First-principles data

formula; space group; functional; cell volume per atom [A^3/atom]; measured
CoAs; Cmc2₁, #36; PET-OMat-S (machine-learned potential); 14; CoAs (Cmcm): volume = 13.43 Å³/atom (diffraction)